DFT results

| crystal | space group | case | theory | remark | result | experiment |
|---|---|---|---|---|---|---|
| (110)-oriented LaLuN$_2$ surface | P4/mmm | 12.4 Å thick film | GGA-PBE | doubtful: it includes the strain energy of another functional's geometry | surface energy 0.3 J/m² | - |
| γ-TeO$_2$ | - | - | GGA-PBE | - | volume 17 Å³ per atom | volume = 15.23 Å³/atom (diffraction) |
| Pt$_3$Ni$_4$ | C2/m | - | GGA-PBE | - | volume 13 Å³ per atom | - |
| (010)-oriented SnSiO$_4$ surface | Cmmm | 6.4 Å thick film | PW91 | - | electron affinity 5.8 eV | - |
| TiSnTe$_4$ | Imma | - | PET-OMAD-S (machine-learned potential) | - | bulk modulus 27 GPa | - |
| TlGaSSe | P3m1 | - | PBE+D3(BJ) | - | formation energy -0.3 eV per atom | - |
| (100)-oriented SiHfO$_4$ surface | P4/nbm | 5.0 Å thick film | HSE06@PBE | - | electron affinity 2.4 eV | - |
| SiO2 | Pna21 | - | LAK | - | theoretical band gap 5.9 eV | SiO2 (phase not stated): band gap = 9.0 eV (300 K) |
| InGaAlP3 | Cm | (010) surface, 4.0 Å film | GGA-PBE | - | electron affinity 3.6 eV | - |
| bulk Janus 3R-MoSeS | - | - | PBE+D3(BJ) | - | shear modulus (Hill average) 44.94 GPa; Young's modulus (Hill average) 108.0 GPa; elastic constant C11 210.4 GPa; elastic constant C12 49.22 GPa; elastic constant C13 17.25 GPa; elastic constant C33 60.78 GPa | - |
| Si$_3$CGe$_2$ | I-4m2 | - | DFT-LDA | - | lattice constant a 3.592 Å; lattice constant c 15.54 Å | - |
| θ-Al$_2$O$_3$ | - | - | HSE06@PBE | - | theoretical band gap 6.5 eV | band gap = 7.4 eV (θ) |
| (11-20)-oriented NaCaLaI$_6$ surface | P312 | 4.0 Å thick film | GGA-PBE | - | surface energy 0.2 J/m² | - |
| Ge$_2$SSe | Pmc2$_1$ | free-standing 2D crystal, 2L | SCAN | doubtful | ionization energy 4.8 eV | Ge2SSe (alloy, Pnma): ionisation energy = 5.6 eV (XPS) |
| Nb$_2$CN | P4/mmm | - | r²SCAN | doubtful | density of states within about 0.4 eV of the Fermi level 0.439 states/eV per atom | - |
| In$_2$Ga$_2$AlP$_5$ | Cm | - | GGA-PBEsol | - | hole mass (harmonic mean over directions) 0.214 m_e; shear modulus (Hill average) 41.60 GPa; Young's modulus (Hill average) 105.8 GPa; Poisson's ratio (Hill average) 0.272; Vickers hardness (empirical estimate) 6.281 GPa | - |